Computed values

crystal & symmetry & system & experiment & method & remark & result \\
\hline
MoWN2 & P-6m2 & - & - & PET-OMat-S (machine-learned potential) & - & mean atomic volume 10.3 Å³/atom \\
Y5Nb2O12 & C2/m & +2% biaxial strain in the (001) plane & - & r2SCAN & - & longest Y bond length in the first coordination shell 2.438 Å; perpendicular strain ε⊥ along the (001) normal -1.606 % \\
rhombohedral TiPt & R-3m & - & - & PBEsol & - & ΔEf -0.58 eV atom⁻¹ \\
Cr4GeC2As & P-6m2 & - & - & r2SCAN & - & unit-cell parameter a 3.043 Å; c-axis lattice parameter 11.83 Å; volumetric mass density 6.641 g/cm^3; average distance from each atom to its closest neighbor 2.185 Å \\
monoclinic BiAs₇Se₁₂ & Pm & - & - & LC-ωPBE & - & calculated electronic band gap 4.56 eV \\
cubic K₄HF₃ & Pm-3m & - & - & TPSS & - & calculated electronic band gap 4.81 eV \\
rhombohedral AlMo & R-3m & - & - & r2SCAN & - & calculated electronic band gap 0.00 eV \\
orthorhombic ZnSnBi₂ & Pmmn & - & - & PBEsol & - & mean atomic volume 26.5 Å³/atom \\
trigonal Ga₉In₃N₂ & P-3m1 & - & - & HSE06 & - & ΔEf 0.21 eV atom⁻¹ \\
tetragonal ErIrSi₃ & I4mm & +1.6% uniaxial strain parallel to [001] & - & r2SCAN & - & N(E) within ~0.2 eV of EF 1.099 states/eV per atom; spin polarisation of the electronic states near the Fermi level -79.69 %; maximum site-projected spin moment 2.562 μB; E(ε) − E(0) 2.427 meV per atom; applied uniaxial stress (σ > 0 for tension) 2.906 GPa \\
NaCrF6 & Fm-3m & on the lattice of NaMoF6 & - & r2SCAN & - & average distance from each atom to its closest neighbor 1.854 Å; average Cr-site bond length (6 nearest neighbors) 1.782 Å \\
tetragonal RuCo₈ & I4/mmm & - & - & r2SCAN & - & mean atomic volume 11.3 Å³/atom \\
Hf3Te & I-4 & - & - & r2SCAN & - & bulk modulus K 122 GPa \\
C4HClN2S2 & P21/c & - & - & HSEsol & - & calculated minimum direct band gap 2.348 eV \\
orthorhombic Fe₇Ni & Pmmm & - & - & PBEsol & - & mean atomic volume 11.0 Å³/atom \\
rhombohedral Cs₄MgAs₂ & R-3m & - & - & SevenNet-0 (machine-learned potential) & - & mean atomic volume 50.2 Å³/atom \\
hexagonal InLiO₂ & P6₃/mmc & - & - & LDA & without LO-TO splitting & highest Γ-point phonon frequency 934 cm^-1 \\
monoclinic CuCdGaS₃ & Cm & ordered, space group P1, 57% unlike pairs & - & AM05 & doubtful: it includes the strain energy of another functional's geometry & ΔEf -0.54 eV atom⁻¹ \\
triclinic Ni₂BrCl₃ & P-1 & ordered, space group P-1, 50% unlike pairs & - & MS1 & doubtful & hole eff. mass (directional harmonic avg.) 5.473 m₀ \\
trigonal Zr₃TiC₂Ge₂ & P3m1 & - & - & PBEsol & - & bulk modulus K 156 GPa \\
Pd3In7 & Im-3m & +1.2% uniaxial strain along [001] & - & PBEsol & - & mean atomic volume 21.1 Å³/atom \\
CdI2-type HfSe₂ & - & ε = +3% along [0001], all other strain components zero & - & rev-vdW-DF2 & - & hole eff. mass (directional harmonic avg.) 0.244 m₀; E(ε) − E(0) 2.152 meV per atom; applied uniaxial stress (σ > 0 for tension) 0.919 GPa \\
tetragonal BAs & P4₂/mnm & - & BAs (F-43m): volume 13.63 Å³/atom (diffraction) & SevenNet-l3i5 (machine-learned potential) & - & mean atomic volume 14.2 Å³/atom \\
monoclinic CuAgBiF₈ & Cm & -2.25% uniaxial strain parallel to [100] & - & r2SCAN & - & unit-cell parameter a 9.074 Å; b-axis lattice constant 7.167 Å; c-axis lattice parameter 4.957 Å; volumetric mass density 5.576 g/cm^3; average distance from each atom to its closest neighbor 1.955 Å; minimum first-shell coordination distance d_min of F 1.847 Å \\